Computed values

We ran DFT (PBEsol) on LuIn2Al (P4/mmm, no. 123) (cell parameters taken from LuIn2Ga) and found that its average nearest-neighbor distance ⟨dNN⟩ is 3.090 Å and its Al-site bond length averaged over the 12 nearest neighbours is 3.118 Å. We ran DFT (PBEsol) on FeNi2Pt (Pmmm) and found that its D_calc is 12.81 g/cm^3, its average nearest-neighbor distance ⟨dNN⟩ is 2.496 Å, its lattice constant a is 2.600 Å, its lattice constant b is 3.518 Å, its cell parameter along the c axis is 5.219 Å and its Ni-site bond length averaged over the 12 nearest neighbours is 2.567 Å. When Sc2CO (R-3m) is calculated with MACE-MPA-0 (machine-learned potential), the average volume per atom is 12.1 Å3/atom. We ran DFT (r2SCAN) on SnGeSi (Pmm2, no. 25) (uniaxial [001] strain of +1.5%) and found that its near-Fermi-level density of states (DOS, window half-width ≈ 0.4 eV) is 0.077 states/eV per atom, its E_strain is 1.513 meV/atom and its longitudinal stress in uniaxial tension (+) or compression (−) is 1.280 GPa. We ran DFT-LDA on CdCaAsCl (P-6m2, no. 187) (remark: doubtful: it includes the strain energy of another functional's geometry) and found that its formation energy per atom is -1.15 eV per atom. We ran DFT-LDA on Y2CoAl8 (P4/mmm, no. 123) and found that its near-Fermi-level density of states (DOS, window half-width ≈ 0.4 eV) is 0.329 states/eV per atom. When Co (Im-3m, no. 229) is calculated with AM05, the average volume per atom is 10.5 Å3/atom. In the lab, Co (Fm-3m) shows a volume of 11.17 Å³/atom (diffraction). When GaIn2As3 (P3m1) is calculated with PBEsol0, the calculated E_gap is 0.95 eV. When ZrSi2O6 (C2, no. 5) is calculated with DFT (PBEsol), the average volume per atom is 15.6 Å3/atom. We ran DFT (r2SCAN) on S (P3_121, no. 152) (remark: doubtful: it relaxed to a cell whose proportions differ from the given one's by over 8%) and found that its K0 is 12 GPa. Measurements on S (orthorhombic, Fddd) find a bulk modulus of 7.7 GPa. When ordered In0.5Ga0.5S (P6_3mc, no. 186) (cell parameters taken from InGaSe2) is calculated with PBE+D3, the calculated E_gap is 0.55 eV. We ran DFT (PBE) on Cu2ZnSnS4 (I-4, no. 82) (uniaxial [001] strain of -1.5%) and found that its average volume per atom is 20.6 Å3/atom. In experiments on unstrained Cu2ZnSnS4 (I-4), the volume is 20.02 Å³/atom (293 K, diffraction).